DFT results

B₄P₃Sb (P-43m) was studied in PBEsol+D3(BJ), where its hole effective mass (harmonic mean over directions) equals 0.300 m_e.
NaCl-type BrRb (at a pressure of 3 GPa) was studied in DFT (PBEsol), where its Poisson's ratio (Hill) equals 0.364. In experiments on BrRb (Fm-3m) at ambient pressure, the Poisson's ratio is 0.296 (298 K, adiabatic, Hill average of single-crystal elastic constants, ultrasonic).
Within PBE+D3(BJ), antifluorite Na₂S (remark: doubtful) is found to have a hole effective mass (harmonic mean over directions) of 0.988 m_e.
Within DFT (PBE), matlockite-type BaClF is found to have a volume of 23.9 Å3/atom. When it is measured, the volume is 23.25 Å³/atom (diffraction).